Relaxed structures from a DFT study of Ta on Ga's site in GaAs (F-43m)

They can include metastable forms and reference structures, such as a clean host or a free molecule. Learned potentials proposed many of the starting structures, and made any amorphous part.

A periodic cell (As64Ga63Ta, atomic moments summing to 1.3 μB), relaxed in r2SCAN with forces of up to 0.10 eV/Å left:
128
Lattice="-11.336 0 11.336 0 11.336 11.336 -11.336 11.336 0" pbc="T T T"
Ga -2.851 2.851 0.002
Ga -5.667 5.666 0.004
Ga -8.479 8.478 0.005
Ga -5.668 2.833 2.836
Ga -8.5 5.664 2.836
Ga -2.835 5.669 2.836
Ga -5.667 8.5 2.835
Ga -2.851 0.001 2.851
Ga -0.001 2.852 2.852
Ga -11.333 8.478 2.857
As -4.251 4.25 4.251
As -7.084 7.084 4.252
As -9.916 9.919 4.254
As -12.754 12.754 4.253
Ga -5.668 -0.001 5.668
Ga -8.501 2.833 5.668
Ga -2.835 2.833 5.668
Ga -11.333 5.666 5.669
Ga -5.668 5.666 5.668
Ga -0.003 5.666 5.668
Ga -14.169 8.502 5.672
Ga -8.501 8.5 5.669
Ga -2.834 8.501 5.668
Ga -11.336 11.335 5.667
Ga -5.668 11.333 5.668
Ga -8.504 14.17 5.671
As -7.085 4.25 7.085
As -9.919 7.085 7.085
As -4.251 7.084 7.084
As -12.752 9.92 7.086
As -7.085 9.918 7.085
As -15.588 12.752 7.083
As -9.92 12.752 7.086
As -12.754 15.586 7.084
Ga -8.485 0 8.485
Ga -5.667 2.833 8.5
Ga -11.335 2.851 8.484
Ga -14.169 5.671 8.503
Ga -8.501 5.669 8.501
Ga -2.836 5.665 8.5
Ga -17 8.501 8.503
Ga -11.336 8.502 8.501
Ga -5.669 8.5 8.501
Ga -0.004 8.479 8.481
Ga -14.171 11.336 8.501
Ga -8.502 11.335 8.502
Ga -2.855 11.339 8.482
Ga -11.337 14.169 8.501
Ga -5.671 14.17 8.504
Ga -8.503 17 8.503
As -9.918 4.254 9.917
As -12.751 7.086 9.92
As -7.085 7.085 9.919
As -15.586 9.92 9.92
As -9.919 9.919 9.919
As -4.255 9.919 9.916
As -18.418 12.754 9.918
As -12.754 12.752 9.918
As -7.086 12.752 9.92
As -15.588 15.586 9.918
As -9.919 15.585 9.919
As -12.754 18.414 9.917
Ga -8.485 2.851 11.333
Ga -11.336 5.667 11.336
Ga -5.668 5.666 11.332
Ga -14.17 8.502 11.336
Ga -8.502 8.501 11.336
Ga -2.855 8.479 11.33
Ga -17.004 11.335 11.336
Ga -11.336 11.336 11.336
Ga -5.667 11.336 11.336
Ga -14.171 14.169 11.335
Ga -8.501 14.169 11.337
Ga -11.336 17.001 11.336
Ta -11.334 22.655 11.338
As -12.754 4.254 12.755
As -15.586 7.085 12.754
As -9.921 7.086 12.752
As -18.417 9.919 12.756
As -12.752 9.919 12.753
As -7.086 9.921 12.752
As -21.224 12.785 12.784
As -15.586 12.752 12.752
As -9.918 12.752 12.754
As -4.253 12.754 12.755
As -18.413 15.596 12.754
As -12.753 15.585 12.753
As -7.084 15.585 12.755
As -15.598 18.41 12.755
As -9.917 18.414 12.755
As -12.789 21.212 12.789
Ga -8.503 5.671 14.169
Ga -11.336 8.502 14.171
Ga -5.672 8.502 14.169
Ga -19.817 11.338 14.19
Ga -14.17 11.335 14.17
Ga -8.501 11.336 14.171
Ga -17.002 14.17 14.168
Ga -11.335 14.169 14.171
Ga -14.17 17 14.169
As -12.753 7.085 15.587
As -15.586 9.918 15.587
As -9.92 9.921 15.587
As -18.411 12.759 15.597
As -12.752 12.752 15.586
As -7.083 12.752 15.589
As -21.252 15.596 15.595
As -15.588 15.587 15.587
As -9.918 15.585 15.588
As -18.422 18.42 15.586
As -12.756 18.409 15.598
As -15.596 21.251 15.596
Ga -8.503 8.502 17
Ga -11.336 11.336 17.005
Ga -14.169 14.17 17.001
Ga -17.004 17.005 17.004
As -12.756 9.919 18.418
As -15.597 12.759 18.411
As -9.918 12.754 18.419
As -18.42 15.587 18.421
As -12.756 15.596 18.413
As -21.252 18.409 18.41
As -15.586 18.42 18.422
As -18.412 21.251 18.412
As -12.783 12.783 21.225
As -21.218 21.212 21.22
As -15.594 15.595 21.253
As -18.409 18.409 21.252

A periodic cell (As64Ga63Ta, charge +1, atomic moments summing to 0.7 μB), relaxed in r2SCAN:
128
Lattice="-11.336 0 11.336 0 11.336 11.336 -11.336 11.336 0" pbc="T T T"
Ga -2.868 2.87 0.027
Ga -5.658 5.662 0.009
Ga -8.457 8.459 0.016
Ga -5.678 2.841 2.843
Ga -8.498 5.659 2.843
Ga -2.84 5.679 2.846
Ga -5.658 8.499 2.846
Ga -2.863 0.02 2.855
Ga -0.027 2.863 2.858
Ga -11.314 8.468 2.854
Ga -8.469 11.304 2.857
As -4.252 4.252 4.252
As -7.084 7.084 4.251
As -9.926 9.919 4.253
As -12.757 12.751 4.255
Ga -5.668 0.006 5.668
Ga -8.499 2.838 5.667
Ga -2.838 2.839 5.67
Ga -11.331 5.666 5.671
Ga -5.668 5.669 5.668
Ga -0.006 5.667 5.665
Ga -14.165 8.505 5.67
Ga -8.499 8.501 5.664
Ga -2.837 8.501 5.671
Ga -11.339 11.337 5.674
Ga -5.667 11.332 5.668
Ga -8.505 14.167 5.673
As -7.084 4.252 7.083
As -9.92 7.091 7.08
As -4.252 7.084 7.084
As -12.753 9.921 7.086
As -7.09 9.923 7.079
As -15.584 12.751 7.083
As -9.921 12.752 7.085
As -12.75 15.585 7.082
Ga -8.472 0.019 8.482
Ga -5.659 2.841 8.493
Ga -11.308 2.863 8.478
Ga -14.169 5.68 8.505
Ga -8.496 5.679 8.489
Ga -2.839 5.66 8.493
Ga -16.994 8.502 8.507
Ga -11.334 8.506 8.501
Ga -5.678 8.499 8.489
Ga -0.021 8.468 8.482
Ga -14.167 11.339 8.503
Ga -8.504 11.337 8.502
Ga -2.866 11.303 8.478
Ga -11.338 14.168 8.503
Ga -5.678 14.17 8.506
Ga -8.502 16.995 8.508
As -9.914 4.271 9.914
As -12.752 7.092 9.919
As -7.086 7.088 9.916
As -15.581 9.92 9.918
As -9.919 9.921 9.917
As -4.271 9.912 9.92
As -18.407 12.757 9.914
As -12.751 12.752 9.92
As -7.089 12.752 9.921
As -15.586 15.588 9.919
As -9.92 15.583 9.922
As -12.761 18.407 9.919
Ta -11.336 0.013 11.336
Ga -8.467 2.872 11.31
Ga -11.336 5.68 11.336
Ga -5.677 5.663 11.327
Ga -14.168 8.505 11.339
Ga -8.504 8.505 11.332
Ga -2.879 8.461 11.319
Ga -16.994 11.336 11.333
Ga -11.336 11.334 11.336
Ga -5.679 11.337 11.339
Ga -14.168 14.169 11.332
Ga -8.504 14.169 11.34
Ga -11.336 16.997 11.335
As -15.583 12.752 12.749
As -12.751 15.583 12.749
As -12.757 4.27 12.758
As -15.586 7.088 12.755
As -9.92 7.092 12.752
As -18.401 9.911 12.751
As -12.753 9.921 12.754
As -7.091 9.92 12.753
As -21.214 12.793 12.766
As -9.921 12.752 12.752
As -4.265 12.757 12.758
As -18.414 15.595 12.763
As -7.085 15.588 12.753
As -15.607 18.402 12.759
As -9.91 18.406 12.752
As -12.788 21.217 12.756
Ga -8.503 5.68 14.166
Ga -11.338 8.506 14.171
Ga -5.678 8.503 14.165
Ga -14.168 11.337 14.169
Ga -8.505 11.339 14.169
Ga -16.994 14.17 14.165
Ga -11.335 14.169 14.168
Ga -14.169 16.995 14.163
As -12.752 7.091 15.591
As -15.582 9.923 15.592
As -9.919 9.92 15.586
As -18.416 12.761 15.586
As -12.75 12.752 15.586
As -7.088 12.752 15.589
As -21.245 15.591 15.587
As -15.586 15.589 15.588
As -9.922 15.584 15.59
As -18.421 18.423 15.59
As -12.76 18.41 15.59
As -15.595 21.247 15.59
Ga -8.506 8.505 17.001
Ga -11.334 11.336 16.997
Ga -14.168 14.167 16.998
Ga -17.004 17.005 17.004
As -12.745 9.918 18.418
As -9.916 12.749 18.418
As -15.59 12.762 18.422
As -18.422 15.588 18.418
As -12.763 15.59 18.422
As -21.247 18.41 18.417
As -15.586 18.424 18.416
As -18.413 21.246 18.418
As -12.794 12.792 21.242
As -15.592 15.594 21.245
As -18.399 18.401 21.249
As -21.222 21.217 21.253

A periodic cell (As27Ga26Ta, charge +2), relaxed in HSE06 with forces of up to 0.17 eV/Å left:
54
Lattice="-8.502 0 8.502 0 8.502 8.502 -8.502 8.502 0" pbc="T T T"
Ga -2.862 2.868 0.057
Ga -5.626 5.634 0.052
Ga -5.666 2.847 2.839
Ga -2.84 5.669 2.841
Ga -2.88 0.074 2.879
Ga -0.053 2.87 2.862
Ga -8.457 5.635 2.877
Ga -5.641 8.478 2.861
As -4.25 4.254 4.252
As -7.083 7.096 4.263
As -9.908 9.919 4.273
Ga -5.622 0.074 5.621
Ga -8.453 2.866 5.643
Ga -0.051 5.634 5.623
Ga -2.86 8.477 5.643
Ga -2.834 2.845 5.663
Ga -11.324 5.681 5.681
Ga -5.663 5.669 5.66
Ga -8.497 8.501 5.685
Ga -5.683 11.331 5.683
As -7.089 4.273 7.087
As -9.916 7.091 7.089
As -4.266 7.096 7.082
As -12.727 9.92 7.091
As -7.087 9.92 7.089
As -9.911 12.739 7.09
Ga -5.637 2.87 8.442
Ga -2.878 5.633 8.445
Ga -8.502 5.686 8.502
Ga -11.319 8.501 8.506
Ga -5.685 8.502 8.499
Ga -8.501 11.321 8.503
Ta -8.487 16.89 8.518
As -9.915 4.274 9.917
As -12.738 7.096 9.923
As -7.088 7.091 9.916
As -15.616 9.928 9.881
As -9.916 9.921 9.917
As -4.274 9.922 9.913
As -12.758 12.749 9.927
As -7.091 12.741 9.916
As -9.986 15.56 9.971
Ga -5.679 5.682 11.322
Ga -8.505 8.502 11.319
Ga -11.323 11.331 11.32
As -9.921 7.097 12.74
As -7.095 9.922 12.732
As -15.575 12.749 12.748
As -12.751 9.949 12.755
As -9.931 12.748 12.76
As -12.751 15.578 12.754
As -15.528 15.56 15.526
As -9.872 9.903 15.644
As -12.746 12.748 15.578

A periodic cell (As27Ga26Ta, charge +1, net moment 1 μB), relaxed in HSE06 with forces of up to 0.16 eV/Å left:
54
Lattice="-8.502 0 8.502 0 8.502 8.502 -8.502 8.502 0" pbc="T T T"
Ga -2.836 2.844 0.031
Ga -5.617 5.63 0.028
Ga -5.673 2.839 2.845
Ga -8.477 5.65 2.849
Ga -2.83 5.675 2.847
Ga -2.864 0.045 2.857
Ga -0.032 2.861 2.854
As -7.087 7.098 4.244
As -4.251 4.256 4.252
As -9.91 9.916 4.259
Ga -5.641 0.044 5.648
Ga -2.829 2.84 5.658
Ga -8.475 2.857 5.652
Ga -0.028 5.649 5.651
Ga -11.328 5.676 5.673
Ga -5.672 5.675 5.655
Ga -8.498 8.502 5.675
Ga -2.851 8.5 5.659
Ga -5.672 11.336 5.681
As -7.086 4.27 7.082
As -9.917 7.09 7.086
As -4.266 7.092 7.078
As -12.734 9.927 7.086
As -7.085 9.921 7.087
As -9.919 12.745 7.09
Ga -5.662 2.849 8.469
Ga -2.881 5.636 8.471
Ga -8.502 5.68 8.502
Ga -11.328 8.503 8.502
Ga -5.675 8.504 8.502
Ga -8.501 11.33 8.502
Ta -8.489 16.918 8.509
As -9.919 4.27 9.921
As -12.737 7.09 9.926
As -7.086 7.09 9.918
As -15.598 9.947 9.906
As -9.917 9.921 9.917
As -4.269 9.928 9.919
As -12.772 12.742 9.916
As -7.083 12.746 9.915
As -9.997 15.549 9.942
Ga -5.676 5.676 11.33
Ga -14.152 8.499 11.345
Ga -8.505 8.502 11.328
Ga -11.332 11.336 11.321
As -7.094 9.917 12.748
As -9.916 7.1 12.759
As -12.751 9.941 12.753
As -15.581 12.751 12.757
As -9.924 12.75 12.75
As -12.753 15.59 12.756
As -9.901 9.931 15.612
As -12.729 12.738 15.588
As -15.51 15.539 15.563

A periodic cell (As27Ga26Ta, net moment 2 μB), relaxed in HSE06 with forces of up to 0.17 eV/Å left:
54
Lattice="-8.502 0 8.502 0 8.502 8.502 -8.502 8.502 0" pbc="T T T"
Ga -2.836 2.84 0.006
Ga -5.649 5.651 0.004
Ga -2.838 0.007 2.838
Ga -5.669 2.834 2.835
Ga -0.004 2.842 2.837
Ga -8.5 5.651 2.852
As -7.083 7.09 4.248
As -4.25 4.254 4.252
As -9.917 9.921 4.251
Ga -5.663 0.007 5.665
Ga -8.499 2.841 5.666
Ga -11.337 5.673 5.668
Ga -5.668 5.675 5.667
Ga -0.003 5.654 5.653
Ga -8.502 8.504 5.666
Ga -11.334 11.336 5.668
Ga -5.673 11.342 5.672
As -7.083 4.259 7.082
As -9.919 7.088 7.085
As -4.249 7.09 7.082
As -12.751 9.922 7.085
As -7.084 9.921 7.086
As -9.918 12.754 7.085
Ga -5.665 2.841 8.494
Ga -8.502 5.671 8.502
Ga -2.849 5.654 8.496
Ga -11.338 8.503 8.502
Ga -5.665 8.503 8.502
Ga -8.502 11.338 8.502
Ta -8.498 16.97 8.505
As -9.92 4.259 9.922
As -12.754 7.09 9.922
As -7.084 7.088 9.92
As -15.567 9.944 9.937
As -9.918 9.921 9.919
As -4.251 9.922 9.92
As -12.762 12.748 9.913
As -7.084 12.754 9.921
As -9.95 15.546 9.95
Ga -11.336 5.675 11.337
Ga -5.667 5.673 11.336
Ga -14.156 8.514 11.349
Ga -8.502 8.504 11.339
Ga -11.333 11.342 11.331
As -15.591 12.749 12.745
As -9.92 7.091 12.757
As -12.752 9.939 12.754
As -7.085 9.922 12.755
As -9.916 12.747 12.763
As -12.752 15.605 12.754
Ga -11.348 8.515 14.159
As -9.936 9.942 15.571
As -12.742 12.746 15.591
As -15.553 15.546 15.558

A periodic cell (As27Ga26Ta, charge -2, net moment 2 μB), relaxed in HSE06 with forces of up to 0.10 eV/Å left:
54
Lattice="-8.502 0 8.502 0 8.502 8.502 -8.502 8.502 0" pbc="T T T"
As -4.255 4.279 4.231
As -7.084 7.137 4.191
As -9.925 9.935 4.228
Ga -8.46 2.969 5.611
Ga -5.667 5.727 5.632
Ga -8.487 8.523 5.647
Ga -2.832 2.859 5.656
Ga -11.336 5.682 5.653
Ga -2.034 7.796 6.447
As -7.049 4.312 7.075
As -4.264 7.034 7.134
As -9.918 7.115 7.071
As -12.761 9.933 7.065
As -7.069 9.943 7.073
As -9.923 12.794 7.064
Ga -5.709 2.811 8.509
Ga -11.377 2.969 8.525
Ga -8.495 5.705 8.492
Ga -11.341 8.523 8.504
Ga -5.648 8.522 8.49
Ga -8.506 11.368 8.482
Ga -11.419 14.08 8.585
As -9.963 15.622 9.805
As -9.913 4.311 9.938
As -12.797 7.139 9.909
As -7.066 7.111 9.918
As -15.637 9.851 9.857
As -9.914 9.943 9.92
As -4.243 9.964 9.908
As -7.098 12.816 9.891
As -12.778 12.64 9.988
Ga -8.481 2.813 11.282
Ga -11.356 5.727 11.322
Ga -8.493 8.52 11.337
Ga -2.827 8.496 11.299
Ga -5.685 11.377 11.304
Ga -14.167 14.142 11.323
Ga -8.553 14.262 11.266
Ga -14.1 8.672 11.394
Ga -11.385 11.229 11.456
As -9.846 7.031 12.721
As -7.079 9.962 12.746
As -15.499 12.638 12.713
As -9.926 12.814 12.686
As -12.76 15.611 12.729
As -12.529 9.69 12.96
Ga -14.033 11.228 14.105
Ga -16.9 14.078 14.072
Ga -5.687 8.494 14.162
As -10.175 10.283 15.311
As -15.684 15.623 15.531
As -12.805 12.816 15.567
Ta -8.782 8.719 16.708
Ga -14.224 14.264 16.942

A periodic cell (As27Ga26Ta, charge -4), relaxed in HSE06:
54
Lattice="-8.502 0 8.502 0 8.502 8.502 -8.502 8.502 0" pbc="T T T"
Ga -2.285 2.28 0.505
As -7.138 7.169 4.113
As -4.283 4.304 4.204
As -9.936 9.966 4.202
Ga -2.848 2.88 5.639
Ga -5.729 5.759 5.564
Ga -8.512 8.531 5.628
Ga -7.979 2.273 6.204
Ga -2.241 7.935 6.242
As -9.937 7.092 7.05
As -7.017 4.345 7.071
As -4.321 7.008 7.106
As -7.073 9.947 7.058
As -12.782 9.963 7.055
As -9.929 12.817 7.059
Ga -8.502 5.693 8.484
Ga -11.355 8.529 8.479
Ga -5.672 8.511 8.491
Ga -8.511 11.367 8.478
Ga -5.66 2.913 8.565
Ga -11.363 14.179 8.592
As -15.793 9.998 9.696
As -9.927 15.793 9.738
As -7.061 7.073 9.924
As -12.873 7.17 9.852
As -9.928 9.947 9.918
As -7.14 12.88 9.851
As -9.917 4.349 9.971
As -4.323 9.9 10.004
As -12.68 12.702 10.018
Ga -14.267 8.754 11.224
Ga -8.424 2.915 11.326
Ga -11.424 5.76 11.261
Ga -8.494 8.509 11.316
Ga -5.729 11.429 11.262
Ga -8.69 14.253 11.252
Ga -11.367 16.929 11.349
Ga -14.125 14.148 11.364
Ga -11.296 11.308 11.525
As -9.875 7.003 12.668
As -6.98 9.893 12.669
As -12.674 9.735 12.815
As -9.696 12.65 12.85
As -15.471 12.702 12.809
As -12.664 15.48 12.826
Ga -16.893 14.177 14.131
Ga -14.138 16.924 14.129
Ga -13.966 11.307 14.193
Ga -11.281 13.958 14.207
As -10.527 10.5 14.956
As -15.75 15.793 15.572
As -12.64 12.649 15.793
Ta -9.123 9.114 16.37
Ga -14.237 14.25 16.805

A periodic cell (As27Ga26Ta, charge -3, net moment 1 μB), relaxed in HSE06 with forces of up to 0.15 eV/Å left:
54
Lattice="-8.502 0 8.502 0 8.502 8.502 -8.502 8.502 0" pbc="T T T"
Ga -2.609 2.538 0.307
As -7.125 7.151 4.139
As -4.265 4.293 4.224
As -9.919 9.952 4.233
Ga -5.704 5.749 5.584
Ga -8.499 8.514 5.647
Ga -2.826 2.878 5.658
Ga -8.187 2.572 5.848
Ga -2.22 7.951 6.266
As -7.006 4.315 7.077
As -4.298 7.012 7.125
As -9.915 7.076 7.073
As -7.067 9.927 7.079
As -12.749 9.951 7.071
As -9.914 12.816 7.075
Ga -8.494 5.664 8.496
Ga -11.338 8.511 8.493
Ga -5.673 8.491 8.511
Ga -8.506 11.356 8.484
Ga -14.156 11.374 8.553
Ga -11.347 14.174 8.604
As -15.777 9.962 9.713
As -9.907 15.817 9.714
As -7.05 7.041 9.938
As -12.847 7.15 9.865
As -9.907 9.925 9.924
As -7.124 12.849 9.866
As -9.915 4.314 9.979
As -4.325 9.868 10.041
As -12.68 12.686 10.014
Ga -14.253 8.71 11.239
Ga -8.637 14.278 11.217
Ga -11.404 5.747 11.286
Ga -8.477 8.489 11.32
Ga -16.938 11.379 11.332
Ga -5.707 11.417 11.286
Ga -14.111 14.126 11.38
Ga -11.322 16.928 11.363
Ga -11.313 11.258 11.498
As -9.86 7.006 12.694
As -6.946 9.864 12.67
As -12.667 9.701 12.823
As -15.474 12.684 12.812
As -9.728 12.675 12.788
As -12.657 15.479 12.836
Ga -16.883 14.17 14.146
Ga -13.989 11.259 14.18
Ga -11.26 13.973 14.233
Ga -14.125 16.925 14.177
As -10.523 10.536 14.946
As -15.773 15.812 15.593
As -12.688 12.662 15.77
Ta -9.102 9.189 16.385
Ga -14.265 14.268 16.855

A periodic cell (As27Ga26Ta, charge -1, net moment 1 μB), relaxed in HSE06:
54
Lattice="-8.502 0 8.502 0 8.502 8.502 -8.502 8.502 0" pbc="T T T"
Ga -0.008 2.862 2.858
As -4.253 4.254 4.249
As -7.088 7.09 4.239
As -9.93 9.914 4.228
Ga -2.848 2.808 5.654
Ga -5.669 5.684 5.665
Ga -8.508 8.512 5.651
Ga -8.508 14.155 5.68
As -7.084 4.266 7.078
As -9.924 7.097 7.078
As -4.243 7.088 7.087
As -12.776 9.915 7.072
As -7.083 9.917 7.082
As -9.932 12.729 7.072
Ta -8.506 0.079 8.497
Ga -5.65 2.854 8.497
Ga -8.506 5.679 8.498
Ga -11.352 8.512 8.493
Ga -5.656 8.51 8.506
Ga -8.503 11.336 8.501
Ga -2.86 11.356 8.501
Ga -5.682 14.15 8.494
Ga -11.323 14.153 8.503
As -9.926 4.266 9.919
As -12.766 7.089 9.911
As -7.086 7.095 9.92
As -9.923 9.917 9.919
As -4.232 9.913 9.928
As -7.073 12.729 9.93
As -12.757 12.771 9.917
As -9.865 15.549 9.865
As -15.553 9.992 9.965
Ga -11.342 5.684 11.333
Ga -5.659 5.688 11.346
Ga -14.161 8.522 11.343
Ga -8.5 8.511 11.348
Ga -5.658 11.308 11.346
Ga -11.335 11.352 11.328
Ga -8.502 14.153 11.321
Ga -11.294 16.933 11.294
As -12.757 9.946 12.749
As -9.925 12.776 12.747
As -12.756 15.635 12.749
As -9.921 7.089 12.76
As -7.076 9.912 12.773
As -15.588 12.776 12.754
Ga -8.5 11.363 14.138
Ga -11.354 8.521 14.154
Ga -14.176 11.352 14.171
Ga -11.351 14.19 14.153
Ga -14.213 16.933 14.21
As -9.964 9.996 15.53
As -12.751 12.771 15.58
As -15.643 15.548 15.639

A periodic cell (As27Ga26Ta, charge -1, net moment 3 μB), relaxed in HSE06:
54
Lattice="-8.502 0 8.502 0 8.502 8.502 -8.502 8.502 0" pbc="T T T"
As -4.254 4.253 4.248
As -7.085 7.089 4.24
As -9.928 9.921 4.241
Ga -2.852 8.498 5.648
Ga -2.835 2.833 5.668
Ga -5.675 5.675 5.669
Ga -8.502 8.508 5.655
As -7.088 4.249 7.085
As -9.926 7.095 7.079
As -4.245 7.084 7.085
As -12.766 9.922 7.076
As -7.082 9.925 7.078
As -9.922 12.763 7.082
Ta -8.528 0.095 8.477
Ga -8.506 5.675 8.498
Ga -11.351 8.509 8.502
Ga -5.66 8.509 8.496
Ga -14.168 11.34 8.518
Ga -8.504 11.344 8.5
Ga -11.328 14.177 8.518
As -9.918 4.249 9.916
As -12.764 7.088 9.919
As -7.084 7.094 9.918
As -9.927 9.925 9.92
As -4.243 9.918 9.924
As -12.758 12.759 9.913
As -7.085 12.763 9.919
As -9.899 15.576 9.912
As -15.531 9.935 9.978
Ga -11.335 5.675 11.328
Ga -5.668 5.668 11.336
Ga -8.508 8.509 11.341
Ga -16.989 11.341 11.341
Ga -11.346 11.345 11.345
Ga -5.672 11.332 11.33
Ga -8.516 14.172 11.332
Ga -11.32 16.978 11.319
Ga -14.155 8.509 11.352
As -15.59 12.758 12.748
As -9.918 7.084 12.757
As -12.749 9.923 12.756
As -7.08 9.918 12.758
As -9.921 12.76 12.754
As -12.754 15.603 12.752
Ga -8.513 11.351 14.149
Ga -14.159 11.345 14.16
Ga -16.988 14.175 14.175
Ga -11.341 14.166 14.165
Ga -14.189 16.978 14.184
As -10.007 9.978 15.494
As -12.752 12.762 15.588
As -15.598 15.576 15.604
Ga -11.353 11.35 16.991
Ga -14.177 14.174 16.989

A periodic cell (As27Ga26Ta, charge +2), relaxed in DD-RSH-CAM:
54
Lattice="-8.502 0 8.502 0 8.502 8.502 -8.502 8.502 0" pbc="T T T"
Ga -5.62 5.629 0.049
Ga -2.862 2.868 0.059
Ga -5.668 2.851 2.838
Ga -2.843 5.67 2.843
Ga -2.881 0.075 2.881
Ga -0.055 2.87 2.863
Ga -8.459 5.629 2.883
Ga -5.638 8.479 2.864
As -4.25 4.252 4.252
As -7.084 7.096 4.263
As -9.909 9.92 4.275
Ga -5.621 0.075 5.62
Ga -8.451 2.865 5.643
Ga -0.049 5.629 5.617
Ga -2.861 8.477 5.642
Ga -2.833 2.848 5.665
Ga -11.324 5.685 5.681
Ga -5.661 5.669 5.657
Ga -8.498 8.5 5.686
Ga -5.684 11.332 5.684
As -7.088 4.276 7.086
As -9.915 7.091 7.089
As -4.267 7.096 7.082
As -12.725 9.92 7.091
As -7.087 9.92 7.089
As -9.909 12.742 7.092
Ga -5.636 2.871 8.44
Ga -2.884 5.628 8.446
Ga -8.502 5.686 8.502
Ga -11.318 8.5 8.505
Ga -5.685 8.501 8.499
Ga -8.501 11.32 8.503
Ta -8.485 16.893 8.518
As -9.916 4.277 9.918
As -12.738 7.096 9.921
As -7.088 7.091 9.916
As -15.612 9.934 9.885
As -9.916 9.92 9.916
As -4.277 9.922 9.914
As -12.763 12.746 9.932
As -7.093 12.745 9.913
As -9.991 15.553 9.975
Ga -5.68 5.684 11.322
Ga -8.505 8.501 11.318
Ga -11.321 11.332 11.319
As -9.92 7.097 12.739
As -7.094 9.922 12.73
As -15.571 12.746 12.742
As -12.75 9.957 12.756
As -9.937 12.744 12.766
As -12.752 15.577 12.753
As -15.524 15.553 15.52
As -9.875 9.907 15.642
As -12.74 12.744 15.572

A periodic cell (As27Ga26Ta, charge +1, net moment 1 μB), relaxed in DD-RSH-CAM:
54
Lattice="-8.502 0 8.502 0 8.502 8.502 -8.502 8.502 0" pbc="T T T"
Ga -2.838 2.849 0.035
Ga -5.609 5.623 0.03
Ga -5.672 2.841 2.843
Ga -2.834 5.676 2.848
Ga -2.867 0.047 2.862
Ga -0.031 2.863 2.856
Ga -8.479 5.647 2.852
As -7.088 7.098 4.245
As -4.25 4.254 4.252
As -9.91 9.919 4.261
Ga -5.638 0.046 5.643
Ga -0.027 5.647 5.648
Ga -2.831 2.84 5.66
Ga -8.476 2.859 5.65
Ga -11.326 5.678 5.675
Ga -5.669 5.676 5.653
Ga -8.499 8.502 5.675
Ga -2.849 8.501 5.657
Ga -5.674 11.335 5.682
As -7.086 4.273 7.078
As -9.915 7.09 7.087
As -4.265 7.094 7.077
As -12.736 9.926 7.087
As -7.086 9.919 7.088
As -9.918 12.745 7.09
Ga -5.66 2.855 8.466
Ga -2.887 5.631 8.468
Ga -8.502 5.678 8.502
Ga -11.327 8.502 8.501
Ga -5.676 8.503 8.502
Ga -8.501 11.329 8.502
Ta -8.49 16.912 8.51
As -9.918 4.273 9.925
As -12.739 7.093 9.925
As -7.088 7.091 9.918
As -9.916 9.919 9.916
As -4.269 9.927 9.918
As -15.596 9.954 9.903
As -12.773 12.741 9.923
As -7.085 12.746 9.915
As -10.006 15.542 9.947
Ga -5.678 5.678 11.329
Ga -14.152 8.501 11.347
Ga -8.504 8.503 11.328
Ga -11.33 11.336 11.319
As -7.093 9.919 12.746
As -9.915 7.099 12.757
As -12.751 9.947 12.753
As -9.929 12.75 12.752
As -15.577 12.751 12.755
As -12.753 15.585 12.755
As -9.902 9.938 15.615
As -12.726 12.735 15.581
As -15.501 15.531 15.559

A periodic cell (As27Ga26Ta, net moment 2 μB), relaxed in DD-RSH-CAM:
54
Lattice="-8.502 0 8.502 0 8.502 8.502 -8.502 8.502 0" pbc="T T T"
Ga -2.839 2.844 0.007
Ga -5.645 5.648 0.008
Ga -2.843 0.01 2.844
Ga -5.668 2.835 2.836
Ga -0.005 2.846 2.84
Ga -8.497 5.648 2.856
As -4.25 4.254 4.252
As -7.082 7.091 4.25
As -9.917 9.923 4.252
Ga -0.006 5.651 5.649
Ga -5.658 0.01 5.659
Ga -8.499 2.845 5.663
Ga -2.833 2.835 5.667
Ga -11.334 5.675 5.67
Ga -5.667 5.673 5.666
Ga -8.502 8.504 5.666
Ga -5.674 11.34 5.674
As -7.083 4.26 7.082
As -9.917 7.09 7.087
As -4.251 7.092 7.082
As -12.75 9.923 7.085
As -7.086 9.919 7.087
As -9.918 12.752 7.085
Ga -5.661 2.845 8.493
Ga -8.502 5.671 8.502
Ga -2.853 5.651 8.492
Ga -11.337 8.504 8.501
Ga -5.666 8.504 8.503
Ga -8.502 11.336 8.502
Ta -8.497 16.959 8.506
As -9.92 4.26 9.922
As -12.751 7.091 9.923
As -7.086 7.09 9.918
As -15.565 9.949 9.939
As -9.917 9.919 9.918
As -4.253 9.924 9.92
As -12.76 12.75 9.919
As -7.084 12.751 9.921
As -9.96 15.539 9.96
Ga -11.336 5.674 11.338
Ga -5.67 5.675 11.333
Ga -8.501 8.504 11.338
Ga -11.331 11.34 11.329
Ga -14.154 8.513 11.351
As -15.585 12.751 12.746
As -9.921 7.092 12.755
As -12.752 9.943 12.754
As -7.085 9.924 12.754
As -9.922 12.749 12.761
As -12.752 15.596 12.753
Ga -11.35 8.514 14.157
As -15.543 15.539 15.548
As -9.937 9.945 15.571
As -12.743 12.748 15.586
